Computed values

TiTa4Mo [P-1] / N12 / mean atomic volume 17.0 A^3/atom
In3Sb2 [P-3m1] / HSE03 / mean atomic volume 31.0 A^3/atom
calcium ferrite-type SrIn2O4, -1.2% uniaxial strain along [001] / DFT (PBEsol) / mean atomic volume 13.1 A^3/atom; vs measured: unstrained SrIn2O4 (Pnma): volume = 13.10 Å³/atom (diffraction)
VRuCu2 [P4/mmm] / HISS / mean atomic volume 12.3 A^3/atom
Cs2RbSbF6 [Fm-3m] / PET-MAD-S 1.6 (machine-learned potential) / mean atomic volume 22.6 A^3/atom
NiAu [R-3m] / MACE-MPA-0 (machine-learned potential) / mean atomic volume 14.8 A^3/atom
Cd7S6Se [R3m] / Stillinger-Weber (force field) / mean atomic volume 25.2 A^3/atom
Sr2SCl2 [P-3m1] / PET-OMAD-S+D3(BJ) (machine-learned potential) / mean atomic volume 26.3 A^3/atom